We ran r2SCAN on the (010) surface of LiAlH4 (space group Pnc2) and found that its ionization potential is 6.6 eV. Measurements on GaO4P (P3121) find a volume of 12.74 Å³/atom (293 K, diffraction). We ran r2SCAN on GaO4P (space group P2_1) and found that its cell volume per atom is 14 Å3/atom. When BaFe2N4Ni2 (space group P2) is calculated with r2SCAN, the maximum atomic magnetic moment μ_max is 3.07 μB, the saturation magnetic polarisation J_s is 0.33 T and the magnitude of the spin polarisation of the Fermi-level density of states is 50 %. We ran spin-polarised G0W0@HSE06 (with r2SCAN+U's spin-orbit coupling added) on Cd4CuO5 (space group I4/m) (start: HSE06) and found that its G0W0(HSE06) quasiparticle gap including SOC is 1.28 eV, its conduction band edge spin splitting (HSE06+G0W0 with SOC) is 0.00 eV and its offset of the lowest unoccupied d level above the conduction band edge from HSE06-based G₀W₀ including spin-orbit coupling is 2.09 eV. We ran r2SCAN on BeCd2O3 (space group Pca2_1) and found that its formation energy is -1.8 eV per atom. When CoIn2Te4 (space group P-3m1) is calculated with r2SCAN+rVV10 (remark: the magnetic order is undecided), the magnetic moment is 0.1 μB/atom. When N3Nb2V (space group P-3m1) is calculated with r2SCAN, the cell volume per atom is 10 Å3/atom. We ran r2SCAN+rVV10 on MoNbS5Zr (space group Cmcm) and found that its formation energy is -1.4 eV per atom.